Simulation summary

| Formula | Space group | Method | Formation energy [eV per atom] | measured |
|---|---|---|---|---|
| ZnGeAsP | I212121 | DFT-HSE06 | -0.25 | - |
| LaPd6Cu6 | Immm | DFT-r2SCAN | -0.34 | - |
| Li3Pd4 | I4/mmm | r2SCAN+rVV10 | -0.31 | - |
| clinopyroxene NaScGe2O6 | - | DFT-r2SCAN | -2.43 | - |
| monoclinic Ba3SrMg2Si4O14 | Cm | DFT-r2SCAN | -3.23 | - |
| CoIn8 | I422 | DFT-r2SCAN | 0.04 | - |
| 4H-ZnS | P63mc | r2SCANh | -1.03 | ZnS (zincblende, F-43m): formation enthalpy = -206 kJ/mol (298.15 K) |
| Ta5Ga2C3 | R-3m | DFT-r2SCAN | -0.61 | - |
| orthorhombic Cu2Al | Cmcm | DFT-r2SCAN | -0.23 | Cu2Al (γ): formation enthalpy = -68.9 kJ/mol |
| cubic FeCo7 | Im-3m | DFT-r2SCAN | -0.05 | - |
| cubic Zn8TeSe7 | F-43m | DFT-r2SCAN | -0.80 | - |
| Ag2SiO3 | Cmc21 | DFT-r2SCAN | -1.55 | - |
| rhombohedral Sr2Rh3Zn | R-3m | DFT-r2SCAN | -0.36 | - |
| tetragonal Ag3SnTe4 | I-42m | r2SCAN+rVV10 | -0.09 | - |
| tetragonal Sr4CaO5 | I4/m | PBE0 | -2.82 | - |
| orthorhombic Ca3Cu6Ga5 | Immm | DFT-r2SCAN | -0.33 | - |
| orthorhombic Fe5Co6Si | Immm | DFT-r2SCAN | -0.27 | - |
| Ta3CoAl2C | Fd-3m | DFT-r2SCAN | -0.60 | - |
| monoclinic La3In5O12 | Pm | r2SCANh | -2.54 | - |
| Ba2SnSe2S2 | Ama2 | r2SCAN+rVV10 | -1.67 | - |
| Sr3AlSbO7 | I4mm | DFT-HSE06 | -2.58 | - |
| monoclinic La3Mg2TaO9 | P2_1/c | DFT-HSE06 | -3.29 | - |
| Ag2CO3 | P21/m | DFT-HSE06 | -0.79 | formation enthalpy = -505.8 kJ/mol (powder, 298 K, standard thermochemical value) |
| trigonal RbCu3O2 | P-3m1 | DFT-r2SCAN | -0.79 | - |
| monoclinic Sr2Zn3(PO4)2(TeO3)2 | P2_1/c | r2SCANh | -2.21 | - |
| tetragonal LiHgPO4 | P-42_1m | DFT-r2SCAN | -1.94 | - |
| MgZnS2 | Pna21 | r2SCANh | -1.34 | - |
| tetragonal ThAsSe | P4/nmm | DFT-r2SCAN | -1.64 | - |
| Zn(N3)2 | C2 | DFT-HSE06 | 0.47 | Zn(N3)2 (phase not stated): formation enthalpy = 0.322 eV/atom (298.15 K) |
| monoclinic Cu2SiSe3 | Cc | DFT-r2SCAN | -0.35 | - |
| CaAuP | P63/mmc | DFT-r2SCAN | -1.01 | - |
| monoclinic CrTiVSe4 | Cm | DFT-r2SCAN | -1.08 | - |